crystal	space group	case	experiment	theory	volume [Å³ per atom]
LaAu2Ge	Cmcm, no. 63	-	-	GGA-PBE	22.1
YNiSnH	Pnma, no. 62	-	-	GGA-PBE	15.7
LiLuSi2O6	C2/c, no. 15	-	-	r²SCAN	11.7
Hf5NiSb3	P63/mcm, no. 193	-	-	r²SCAN	19.9
HfPt6Sn	Fm-3m	-	-	GGA-PBE	16.6
magnesium nitride chloride	R-3m, no. 166	-	-	HSE06	13.9
Ge2(CN2)N2	Pc, no. 7	-	-	r²SCAN	14.3
La2Cd7Bi7	Cm, no. 8	-	-	r²SCAN	33.5
KInSn2	P212121, no. 19	-	-	r²SCAN	32.1
KNbS2	P63/mmc, no. 194	-	volume 19.65 Å³/atom (diffraction)	HSE06+D3	18.8
FeAu3Cl6	R-3, no. 148	-	-	r²SCAN+U+rVV10	23.0
NaLiBe2As2	P-3m1, no. 164	-	-	r²SCAN+rVV10	16.9
Ca4Ni3C8	R-3m, no. 166	spin-unpolarized	-	r²SCAN+rVV10	18.5
Sm2Mo2O7	Fd-3m	-	-	r²SCAN	12.8
Li4Cu3S4	P3m1	-	-	r²SCAN	16.6
magnesium thioaluminate	I-42m, no. 121	-	MgAl2S4 (Pnma): volume 19.10 Å³/atom (diffraction)	GGA-PBE	22.3
KMnVO4	Cmcm	-	KMnVO4 (P21/c): volume 14.10 Å³/atom (293 K, diffraction)	r²SCAN+U	15.9
Ca2Ir9B6	R-3m, no. 166	-	-	GGA-PBE	14.1
sodium tetrafluoroferrate	C2, no. 5	-	NaFeF4 (P21/c): volume 12.99 Å³/atom (diffraction)	r²SCAN+rVV10	11.9
Fe3Ni	P4/mbm, no. 127	-	-	r²SCAN	11.6
aluminum phosphate	C2, no. 5	-	AlPO4 (P3221): volume 12.88 Å³/atom (298 K, diffraction)	r²SCAN	17.2
bismuth tantalate	I41/a, no. 88	-	BiTaO4 (Pnna): volume 13.72 Å³/atom (diffraction)	r²SCANh	13.3
Cs4Ag2F13	Cmmm, no. 65	-	-	r²SCAN	19.5
NaCrPO4	Fdd2, no. 43	-	-	r²SCAN+U	11.4
Mn3CrO6	Ia-3, no. 206	-	-	r²SCAN+U	10.4
CdAuI3	I4122, no. 98	-	-	GGA-PBE	140.6
MoB2	P63/mmc	-	MoB2 (P6/mmm): volume 8.27 Å³/atom (diffraction)	r²SCAN	9.1
Cs4Pb9	I4mm	-	-	r²SCAN	47.7
SrLaCoO4	P-1, no. 2	-	-	r²SCAN+U	13.1
lithium holmium fluoride	Cmmm, no. 65	-	-	r²SCAN+rVV10	12.9
NiAs-type barium oxide	P63/mmc, no. 194	-	-	r²SCANh	20.4
barium manganese carbonate	P63/m, no. 176	-	-	r²SCAN+rVV10	12.8